First-principles data

ScAl3N4 (scandium aluminum nitride) [P3m1, No. 156], under biaxial strain of -2% in the (0001) plane / SevenNet-l3i5 (machine-learned potential) / volume 11.3 Å3/atom
BaMgSnSe4 (barium magnesium tin selenide) [P4/nbm, No. 125] / PBEsol / volume 30.3 Å3/atom
Ba2Ge5Pd2Si [Amm2, No. 38] / r2SCAN / volume 21.4 Å3/atom
2H delafossite AgAlO2, [1-100] axis strained uniaxially by +2.25% / AM05 / volume 11.1 Å3/atom; vs lab value: unstrained AgAlO2 (P63/mmc): volume = 11.09 Å³/atom (diffraction)
SiGe5 [P-4m2] / HSE06 / volume 22.4 Å3/atom
Ge2Se3Sn2Te5 [P1, No. 1] / PET-MAD-S 1.6 (machine-learned potential) / volume 33.9 Å3/atom
CGe3Sn2 [P3m1, No. 156], under biaxial strain of -1.2% in the (10-10) plane / HSE06 / volume 22.0 Å3/atom
CsK2In2I5 [C2/m] / N12 / volume 46.7 Å3/atom